DFT results

| crystal | symmetry | system | theory | result | measured |
|---|---|---|---|---|---|
| CuTiS2 | Pnma | no spin | r²SCAN | density 4.51 g/cm3; cohesive energy (E_coh) 4.65 eV/atom; D(EF) 0.734 per eV per atom | - |
| RbCuO | No. 167 | - | PBE | density 3.88 g/cm3; E_compound − E_competing phases 113 meV per atom; cohesive energy (E_coh) 3.31 eV/atom | - |
| NaCuS | No. 129 | NM calculation | r²SCAN | heat of formation -0.76 eV/atom | - |
| PdZn3 | No. 139 | - | r²SCAN | modulus of rigidity 41 GPa; elastic modulus (E) 111 GPa | - |
| CuCdBr3 | No. 9 | - | r2SCAN+rVV10 | modulus of rigidity 7 GPa; elastic modulus (E) 19 GPa | - |
| FeCoAs4 | C2/m | no spin | r²SCAN | heat of formation -0.19 eV/atom | - |
| CmPt | Pnma | - | r²SCAN | density 15.91 g/cm3; E_compound − E_competing phases -99 meV per atom; cohesive energy (E_coh) 5.96 eV/atom; D(EF) 0.50 per eV per atom | - |
| magnesiochromite (magnesium chromite) | - | double counting: following, kelvin: 600 | PBEsol+DMFT at 600 K | magnetic-ion character at the poorer band edge in DMFT, set to 0 if gapless or if a wide band determines the gap 82 % | - |
| CsKP3 | No. 69 | - | LAK | heat of formation -0.61 eV/atom | - |
| Lu4N2S3 | C2/m | - | r²SCAN | net spin moment 0.00 μ_B/atom | - |
| dirubidium molybdate | No. 227 | - | HSE06 | calculated energy gap 6.11 eV | - |
| BaCuScTe3 | No. 63 | - | HSEsol | net spin moment 0.00 μ_B/atom | - |
| iron orthoniobate | No. 12 | - | r2SCAN+U+rVV10 | heat of formation -2.45 eV/atom | - |
| AgBI4 | No. 112 | - | r2SCAN+rVV10 | volume per atom 36.2 Å3/atom | - |
| Th(SO4)(TeO3) | No. 14 | - | r²SCAN | volume per atom 14.6 Å3/atom | volume 14.48 Å³/atom (293 K, diffraction) |
| V3PtB4 | No. 47 | - | PBE | heat of formation -0.70 eV/atom | - |
| Tl2Co3Se4 | Ibam | - | r²SCAN | volume per atom 24.2 Å3/atom | - |
| BaCo2O4 | No. 46 | transition: Néel | r2SCAN+U fit to orders | θCW (fit to energies of magnetic configurations) -1093 K; magnon bandwidth from energy mapping 136 meV; magnon velocity from energy mapping 33.6 km/s | - |
| MnFeO2(OH)2 | No. 4 | - | r²SCAN | degree of spin polarisation of a current flowing in the best direction 0.0 %; largest altermagnetic splitting between spin-up and spin-down bands 0.00 eV; avg. altermagnetic splitting ΔE_avg 0.000 eV; stabilization energy of the best altermagnetic state over the best non-altermagnetic state -38.2 meV per magnetic atom | - |
| NaVN2 | No. 122 | - | r²SCAN | density 3.15 g/cm3; cohesive energy (E_coh) 4.74 eV/atom | - |
| Li2CuO5 | Amm2 | - | PBE | calculated energy gap 0.00 eV | - |
| K2Pd3F12 | No. 2 | - | r²SCAN | calculated energy gap 0.41 eV | - |
| Na2AgTaS4 | No. 121 | - | r2SCAN+rVV10 | calculated Eg (direct) 2.47 eV | - |
| rutile chromium(IV) oxide | No. 136 | - | PBE | volume per atom 9.6 Å3/atom | volume 9.50 Å³/atom (diffraction) |